Task: estimate the PBEsol result for rhombohedral In3Ga4P6As (#160) (+1% biaxial strain in the (0001) plane).
Answer: volume 23.0 Å³ per atom

Task: estimate the r2SCAN result for Sc6C3N2 (R-3m).
Answer: calculated Eg 0.00 eV

Q: What does PET-OMat-S+D3(BJ) (machine-learned potential) give for monoclinic C12H6Se6 (#15) (at 2 GPa)?
A: The lowest zone-centre optic mode frequency (negative when imaginary) is 42.35 cm^-1.

Q: What does SevenNet-l3i5 (machine-learned potential) give for Cu3Sn (P63/mmc)?
A: The volume is 14.5 Å³ per atom.
Experimentally, Cu3Sn (Cmcm) has a volume of 14.29 Å³/atom (293 K, diffraction).

Task: estimate the HSE06 result for rhombohedral LaCu2Ga (#166).
Answer: calculated Eg 0.00 eV

Q: What does PBE0 give for rhombohedral ordered Hg0.2Zn0.8S0.4Te0.6 (#160) (+1% biaxial strain in the (0001) plane)?
A: The calculated minimum direct band gap is 0.983 eV.

Task: estimate the r2SCAN result for orthorhombic Ta3W2Mo3 (#44) (+1% biaxial strain in the (010) plane, other dimensions held).
Answer: calculated Eg 0.00 eV

Task: estimate the r2SCAN result for tetragonal K2MgCl2Br2 (#139).
Answer: density ρ 2.748 g/cm^3, avg. NN distance rNN 2.765 Å, length of lattice vector a 4.941 Å, c-axis lattice parameter 16.50 Å and average Mg-site bond length (6 nearest neighbors) 2.541 Å

Q: What does HSE06 give for trigonal Ni2PdIn2 (#156) (on the lattice of Ni2CuIn2)?
A: The calculated Eg is 0.00 eV.

Q: What does r2SCAN give for cubic MnFe2Si (#221) (remark: not the ground state; doubtful)?
A: The total magnetic moment per atom is 0.75 μ_B/atom.
When MnFe2Si (L21, Fm-3m) is measured, the saturation moment per atom is 0.44 μB (spontaneous magnetisation at 4.2 or 5 K).

Q: What does GW (G0W0 from r²SCAN) give for triclinic silver dimolybdate (-2% biaxial strain in the (100) plane)?
A: The calculated Eg is 3.64 eV.
Measurements on unstrained Ag2Mo2O7 (P-1) find a band gap of 2.63 eV (diffuse reflectance).

Task: estimate the PET-OMat-S (machine-learned potential) result for Fe2Sn (P-3m1).
Answer: lowest zone-centre optic mode frequency (negative when imaginary) 94.90 cm^-1

Task: estimate the MACE-MPA-0 (machine-learned potential) result for rhombohedral Pb4SnSe2Te3 (#160).
Answer: lowest zone-centre optic mode frequency (negative when imaginary) 26.00 cm^-1

Q: What does GFN1-xTB (tight binding) give for tetragonal B2PAs (#122)?
A: The K0 is 157 GPa.

Q: What does PET-OMat-S (machine-learned potential) give for tetragonal Y2TiNiSi2 (#115)?
A: The elastic modulus C44 is 46.73 GPa, the ν (Hill average) is 0.293, the longitudinal wave speed cL in a polycrystal is 5.671 km/s, the transverse sound velocity vt of the polycrystalline aggregate is 3.069 km/s and the elastic-constant Debye temperature TD is 382.0 K.

Task: estimate the GAM result for Sn2GeZnS4 (Pm).
Answer: directional harmonic mean hole mass ⟨1/mh*⟩⁻¹ 0.682 mₑ

Q: What does AM05 give for tetragonal LaCoNb2O7Br (#123) (-1.5% biaxial strain in the (001) plane)?
A: The electronic DOS in a window of about ±0.4 eV centered on the Fermi energy is 0.386 states/eV per atom, the spin polarization ratio near the Fermi energy is -75.20 % and the maximum spin magnetic moment on a single atom is 2.502 μ_B.

Task: estimate the SevenNet-0 (machine-learned potential) result for hexagonal W2AlC (#194).
Answer: isotropic shear modulus μ (Hill approximation) 45.80 GPa, E_VRH 127.5 GPa, elastic modulus C11 257.9 GPa, elastic modulus C12 141.2 GPa, elastic modulus C13 173.1 GPa and elastic modulus C33 306.1 GPa

Q: What does PET-OMat-S (machine-learned potential) give for tetragonal La3RhS2 (#139)?
A: The elastic modulus C44 is 23.10 GPa, the ν (Hill average) is 0.320, the longitudinal wave speed cL in a polycrystal is 4.267 km/s, the transverse sound velocity vt of the polycrystalline aggregate is 2.196 km/s and the elastic-constant Debye temperature TD is 247.4 K.

Task: estimate the PET-OMAD-S (machine-learned potential) result for monoclinic La4As2SbBi (#10) (-2.4% uniaxial strain along [100]).
Answer: volume 31.7 Å³ per atom

Q: What does r²SCAN+D4 give for Kr (Fm-3m)?
A: The calculated minimum direct band gap is 8.065 eV.
In experiments on Kr (solid, Fm-3m), the band gap is 11.6 eV (single crystal).

Task: estimate the HSE06 result for TaVS5 (P-1).
Answer: calculated Eg 0.00 eV

Q: What does r2SCAN give for monoclinic CoPtSe4 (#13) (remark: doubtful: it includes the strain energy of another functional's geometry)?
A: The ΔE vs. P2/m order is -1.710 meV/atom.

Task: estimate the PET-OMat-S (machine-learned potential) result for rhombohedral WMo2Ni (#166).
Answer: lowest zone-centre optic mode frequency (negative when imaginary) -27.89 cm^-1

Task: estimate the r2SCAN result for GaAlSTeSe (P1) (-1.5% biaxial strain in the (100) plane).
Answer: directional harmonic mean hole mass ⟨1/mh*⟩⁻¹ 0.606 mₑ, median optical transition energy 5.528 eV, E_strained − E_unstrained 3.288 meV/atom and mean in-plane stress (negative in compression) -1.271 GPa

Q: What does B3LYP give for double perovskite Cs2AgAuCl6 (#139) (+2.4% uniaxial strain along [001], other dimensions held)?
A: The calculated Eg is 1.59 eV.

Q: What does PBEsol give for cubic Fe4Ti3Si (#229)?
A: The enthalpy of formation is -0.61 eV per atom.

Q: What does r2SCAN give for CuNiO2 (I4122) (+3% biaxial strain in the (100) plane) (remark: doubtful)?
A: The E_strained − E_unstrained is 12.07 meV/atom.

Q: What does rev-vdW-DF2 give for monoclinic NbCdI4 (#12) (remark: doubtful: the cells may be in different spin or electronic states, so their differences needn't come from the stated change)?
A: The enthalpy of formation is -0.64 eV per atom.

Task: estimate the PBEsol result for trigonal ordered Cs0.5K0.5ZnSb (#164).
Answer: electron band mass 0.05 mₑ

Q: What does r2SCAN give for monoclinic PbZrSn2O7 (#11)?
A: The electron band mass is 0.76 mₑ.

Q: What does PET-OMAD-S (machine-learned potential) give for orthorhombic Ba3Sr3Zn2CdIn3 (#44)?
A: The enthalpy of formation is -0.30 eV per atom.